{"formula": "Ba2HP", "sg": "P4/nmm", "xc": "HSE", "computed lowest direct band-gap energy E_dir [eV]": 1.338, "G_VRH [GPa]": 14.80, "polycrystalline Young's modulus (Hill) [GPa]": 39.12, "elastic stiffness coefficient c11 [GPa]": 48.41, "elastic stiffness coefficient c12 [GPa]": 38.02, "elastic stiffness coefficient c13 [GPa]": 15.36}
{"formula": "Co6FeGa3", "sg": "P21/m", "xc": "GGA-PBEsol", "d_min(Ga–first shell) [Å]": 2.396, "first-shell Ga bond distance (max.) [Å]": 2.865}
{"formula": "Ir2Ag3Cu2", "sg": "C2/m", "xc": "GGA-PBEsol", "volume [Å3/atom]": 14.5}
{"formula": "Al4CoNiW2", "sg": "P4mm", "xc": "LAK", "density of states within about 0.2 eV of the Fermi energy [states/eV per atom]": 0.453}
{"formula": "MnSc2Zn", "sg": "Cmmm", "case": "120° spiral spin structure", "xc": "WC", "volume [Å3/atom]": 16.7}
{"formula": "L10 FePt", "sg": "P4/mmm", "xc": "r²SCAN", "length of lattice vector a [Å]": 2.729, "lattice constant c [Å]": 3.734, "density [g/cm3]": 14.99, "average nearest-neighbor distance [Å]": 2.685, "d_min(Fe–first shell) [Å]": 2.685, "first-shell Fe bond distance (max.) [Å]": 2.729, "experimental value": "a = 2.722, c = 3.7 Å (diffraction); FePt (tetraferroplatinum, P4/mmm): density 15.07 g/cm³"}
{"formula": "GeIr4Sc2Sn", "sg": "P4/nmm", "xc": "LDA", "remark": "doubtful", "density of states within about 0.4 eV of the Fermi energy [states/eV per atom]": 0.203}
{"formula": "Al5Cu3Ru", "sg": "I-4m2", "case": "+1.2% uniaxial deformation along [100]", "xc": "PET-OMat-S (machine-learned potential)", "volume [Å3/atom]": 15.8}
{"formula": "Al4CoNb2", "sg": "Cm", "case": "opposite spins on successive (001) layers", "xc": "HSE", "total magnetic moment per atom [μ_B/atom]": 0.00}
{"formula": "Sr2SiCN4", "sg": "C2/m", "xc": "HSE06@PBE", "computed lowest direct band-gap energy E_dir [eV]": 2.859}
{"formula": "Al5GaInSb7", "sg": "R3m", "xc": "GGA-PBEsol", "formation enthalpy [eV per atom]": -0.11}
{"formula": "SrMg2Sb2O8", "sg": "R-3", "case": "+0.75% biaxial strain in the (0001) plane", "xc": "HSE", "computed energy band gap [eV]": 3.67}
{"formula": "Mg2Cd3ZnS6", "sg": "P2/m", "xc": "LDA", "remark": "doubtful: the gap is so narrow that the bands may be crossed or inverted", "computed energy band gap [eV]": 0.04}
{"formula": "C4Cl6Ge2O4Ru", "sg": "P21/c", "xc": "HSEsol", "computed energy band gap [eV]": 4.34}
{"formula": "CO2 phase III", "xc": "PET-MAD-S 1.6+D3(BJ) (machine-learned potential)", "volume [Å3/atom]": 14.2, "experimental value": "CO2 (Pa-3): volume 14.82 Å³/atom (150 K, diffraction)"}
{"formula": "Ge4OSTe2", "sg": "Fmm2", "xc": "HSE", "formation enthalpy [eV per atom]": -0.22}